DFT results

rhombohedral ordered ZrCoAs0.5Sb0.5 [R3m] was studied in GGA-PBE, where its elastic constant C33 equals 238.8 GPa and its elastic constant C44 equals 83.82 GPa.
Within MACE-MPA-0 (machine-learned potential), SiSn [C2/c] (-0.5% biaxial strain in the (001) plane) is found to have a lowest optical phonon at the zone centre (negative if imaginary) of 61.40 cm⁻¹.
Within GGA-PBE, monoclinic ordered Sn0.5Ge0.5Te [Cm] is found to have an energy relative to the C2/m order of -15.79 meV/atom.
SiO2 [C2221] (-1.5% biaxial strain in the (100) plane) was studied in GLLB-SC, where its mean electron effective mass equals 0.58 electron masses. In the lab, SiO2 (amorphous) shows an electron mass of 0.5 m_e (film, tunnelling effective mass, thermally grown thin oxide, Fowler-Nordheim tunnelling).
rhombohedral ordered In0.2Ga0.8P0.4As0.6 [R3m] was studied in revPBE+D3(BJ), where its hole mass (harmonic mean over directions) equals 0.114 m_e.
CsCl-type ruthenium monosilicide [Pm-3m] ([001] axis strained by -4.5%, remaining dimensions unchanged) was studied in GGA-PBEsol, where its energy relative to the unstrained cell equals 46.93 meV/atom and its uniaxial stress, positive in tension equals -28.09 GPa.
Within r²SCAN, trigonal GaIn4As3N8 [P3m1] is found to have a density of 6.135 g/cm³, a mean distance to the nearest neighbour of 2.041 Å, a lattice constant a of 3.603 Å, a lattice constant c of 20.85 Å and a mean distance from the As site to its 4 nearest neighbours of 2.062 Å.
Within r2SCAN+SOC, hexagonal VHfN2 [P-6m2] is found to have a formation energy of -1.39 eV per atom.
Within GGA-PBE, Ba2LaNbSe6 [C2/m] is found to have a mean distance from the Se site to its first shell of neighbours of 2.594 Å.
Within HSE06@PBE, lithium niobite (LiNbO2) (at p = 1.5 GPa) is found to have a theoretical smallest direct gap of 2.422 eV.
monoclinic nickel monoaluminide (NiAl) [C2/m] (+1% (010) biaxial strain) was studied in SCAN, where its density of states within about 0.2 eV of the Fermi level equals 0.498 states/eV per atom.
Within PBE+D3(BJ), trigonal Zr3S5Se [P3m1] (remark: doubtful) is found to have a lattice constant c of 17.32 Å.
hexagonal HgAuNi6 [P-6m2] was studied in GGA-PBEsol, where its formation energy equals 0.12 eV per atom.
Within PBE+D3(BJ), tetragonal ordered Cd0.25Mg0.25Zn0.5Se [P-42m] (+0.8% (110) biaxial strain) is found to have a hole mass (harmonic mean over directions) of 0.267 m_e.
Within GGA-PBEsol, ScAlN2 [P4/mmm] (-0.8% biaxial strain in the (110) plane) is found to have a strain normal to the (110) plane of 0.499 %.
trigonal ordered SnS0.5Se1.5 [P-3m1] was studied in r2SCAN+D3(BJ), where its density equals 5.712 g/cm³, its mean distance to the nearest neighbour equals 2.721 Å, its lattice constant a equals 3.725 Å, its lattice constant c equals 24.50 Å and its mean distance from the Sn site to its 6 nearest neighbours equals 2.730 Å.
Within GGA-PBEsol, NdTaO4 [P2/c] (-1% biaxial strain in the (010) plane) is found to have a longest distance from Ta to its first shell of neighbours of 2.158 Å and a strain normal to the (010) plane of 1.022 %.
Within PET-MAD-S 1.6 (machine-learned potential), trigonal Ga2InP3 [P3m1] is found to have a shear modulus (Hill average) of 41.55 GPa, a Young's modulus (Hill average) of 104.7 GPa, an elastic constant C11 of 133.7 GPa, an elastic constant C12 of 44.62 GPa, an elastic constant C13 of 36.37 GPa and an elastic constant C33 of 153.5 GPa.
monoclinic lead metavanadate (PbV2O6) [C2/m] (+0.5% (001) biaxial strain) was studied in HSE, where its theoretical smallest direct gap equals 3.331 eV. In experiments on unstrained PbV2O6 (Pnma), the band gap is 2.6 eV.
Within TPSS, orthorhombic PtIrTa5Nb [Pmm2] (constrained to the NbMo5IrPt lattice) is found to have a theoretical band gap of 0.00 eV.
Within GGA-PBEsol, cubic silver oxide (-1.5% (001) biaxial strain) is found to have a volume of 17.3 Å³ per atom. In the lab, unstrained Ag2O (Pn-3m) shows a volume of 17.98 Å³/atom (diffraction).
Within GGA-PBE, hexagonal In3Cd8Co [P6_3mc] is found to have a theoretical gap between filled and empty bands at the mesh's k-points, which can be wider than the band gap (0 if under 0.1 eV) of 0.00 eV.
CdZn3S3Se [P3m1] was studied in GGA-PBEsol (remark: without LO-TO splitting), where its highest zone-center phonon frequency equals 338 cm⁻¹.
Within GGA-PBE, SnGeSi2O8 [P1] (+0.8% uniaxial strain along [001]) is found to have an energy relative to the unstrained cell of 0.249 meV/atom and a uniaxial stress, positive in tension of 0.757 GPa.